formula  symmetry  case  measured  method  V/N [Å³/atom]
fluorite-type Al2Pt  -  -  volume = 17.20 Å³/atom (diffraction)  vdW-DF-cx  17.2
Hg4MgSeTe4  I-4  under uniaxial strain of -1.5% in the [110] direction  -  MACE-MPA-0 (machine-learned potential)  35.1